First-principles data

We ran r²SCAN on monoclinic aluminium niobate [C2/m, No. 12] (+0.8% uniaxial strain parallel to [010]) and found that its a-axis lattice constant is 12.10 Å, its unit-cell parameter b is 3.794 Å, its c-axis lattice parameter is 6.471 Å, its density is 4.317 g/cc, its ⟨dNN⟩ is 1.859 Å and its shortest Al nearest-neighbour distance is 1.837 Å. When AlNbO4 (C2/m) is measured, a = 12.156, b = 3.735, c = 6.489 Å (X-ray powder diffraction, on the paper's own axes).